DFT results

cubic Cl1 Na1 O4 [F-43m] by PBE => average volume per atom 17.2 Å³ per atom; vs measured: volume 15.88 Å³/atom (diffraction)
LiLaS2 [R-3m] by DD-r2SCANH with spin-orbit coupling => computed band-gap energy 3.50 eV
cubic Hf2 Ir1 Ru1 [Fm-3m] by r2SCAN => average volume per atom 17.2 Å³ per atom
monoclinic Li2 O3 Tc1 [C2/m] by r2SCAN linear response => Weiss constant θ from linear-response J<sub>ij</sub> -1248 K
monoclinic Ag2 S3 Te1 [Cc] by PBE => average volume per atom 24.7 Å³ per atom; vs measured: volume 22.90 Å³/atom (diffraction)
cubic H8 Nb1 Sc3 [Pm-3m] by r2SCAN => magnetic moment 0.00 μB/atom
Ba4Ir5Cd [C2/m] by r2SCAN => magnetic moment 0.00 μB/atom
elpasolite Cs<sub>2</sub>NaTlF<sub>6</sub> [Fm-3m] by PBE => ΔH<sub>f</sub> -2.45 eV atom⁻¹
triclinic MgPuO<sub>2</sub>(OH)<sub>4</sub>·2H<sub>2</sub>O [P-1] by r2SCAN+rVV10 => computed E<sub>g</sub> (direct) 1.76 eV
tetragonal Hf1 N2 U1 [I4<sub>1</sub>/amd] by r2SCAN => computed band-gap energy 0.00 eV
cubic Mg1 Sc3 [Pm-3m] by PBE => magnetic moment 0.00 μB/atom
orthorhombic S6 Si2 Sn1 [Fdd2] by r2SCAN+rVV10 => average volume per atom 25.1 Å³ per atom
CdI2-type FeBr<sub>2</sub> by PBE => ΔH<sub>f</sub> -0.43 eV atom⁻¹; vs measured: formation enthalpy -249.8 kJ/mol (298 K)
monoclinic Be1 Cu1 In1 S3 [P2<sub>1</sub>] by r2SCAN => ΔH<sub>f</sub> -0.80 eV atom⁻¹
orthorhombic Ag1 Sc1 Sr1 Te3 [Cmcm] by r2SCAN+rVV10 => magnetic moment 0.00 μB/atom
tetragonal Ca3 Sn2 Sr1 [I-42d] by r2SCAN => magnetic moment 0.00 μB/atom